DFT results

At the PET-OMat-S (machine-learned potential) level, iron platinum (#221) (on the lattice of FeCo) shows an elastic constant C11 of 351.8 GPa, an elastic constant C12 of 642.5 GPa and an elastic constant C44 of 292.6 GPa.
At the PW91 level, ordered Cs0.5Rb0.5CdF3 (#225) (+2% uniaxial strain along [111]) shows a computed smallest direct gap of 3.250 eV.
At the PET-MAD-S 1.6 (machine-learned potential) level, NbTaO5 (#6) (-1% uniaxial strain along [100]) shows an energy relative to the unstrained cell of 0.839 meV/atom and a uniaxial stress, positive in tension of -1.978 GPa.
At the r2SCAN meta-GGA level, tungsten triselenide (#130) shows a hole mass (harmonic mean over directions) of 0.904 m_e.
According to vdW-DF-cx, PbSnTe2 (P4/mmm) (+2.4% uniaxial strain along [001]) has a volume of 34 Å³/atom.
According to HSE06+D3(BJ), 4H-tin(IV) sulfide (#186) has a computed smallest direct gap of 2.232 eV. Experiment gives SnS2 (P-3m1) a smallest direct gap of 2.88 eV (optical measurement).
According to DFT (PBE), a sheet of vanadium(III) oxybromide (+4% uniaxial strain along a shortest lattice vector) has a transverse strain in the plane of -1.358 %.
At the DFT-LDA level, rock-salt silver(I) chloride (#225) (+1% biaxial strain in the (001) plane) shows a lowest optical phonon at the zone centre (negative if imaginary) of 115.7 cm⁻¹, a mean electronic relative permittivity of 5.736, a long-wavelength refractive index (mean over directions) of 2.395 and a birefringence (extraordinary less ordinary index) of 0.035. In the lab, unstrained AgCl (Fm-3m) shows an electronic permittivity of 4 (table mostly at 300 K). In the lab, unstrained AgCl (chlorargyrite, Fm-3m) shows a refractive index of 2.07 (at 589 nm, cubic).
According to DFT (PBEsol), MnNF (#31) (-2% uniaxial strain along [001]) has a longest distance from F to its first shell of neighbours of 2.177 Å and a mean transverse strain of 0.427 %.
According to DFT (PBEsol), yttrium oxyselenide (#139) (at 3 GPa) has a volume of 17 Å³/atom.
According to PBE+U, Mo2CrAgO8 (#15) has a lattice constant a of 9.661 Å, a lattice constant b of 11.74 Å, a lattice constant c of 5.051 Å and a β of the conventional cell of 90.60 °.
According to DFT (PBE), Cu2AgPt (#166) (+1.6% uniaxial strain along [0001]) has a volume of 15 Å³/atom.
At the DFT (PBE) level, half-Heusler TiNiSn (F-43m) (+0.75% biaxial strain in the (001) plane) shows an energy relative to the unstrained cell of 1.314 meV/atom and a mean in-plane stress, positive in tension of 1.765 GPa.
At the DFT (PBEsol) level, SrY2Si2 (P4mm) (+2% uniaxial strain along [001]) shows a computed band gap of 0.0 eV.
According to PBE+D3(BJ), hexagonal lanthana (-2.4% biaxial strain in the (0001) plane) has an energy relative to the unstrained cell of 14.52 meV/atom and a mean in-plane stress, positive in tension of -6.030 GPa.
At the SCAN level, aluminum antimonide (#216) shows a computed band gap of 1.4 eV. Experiment gives it a band gap of 1.65 eV (indirect).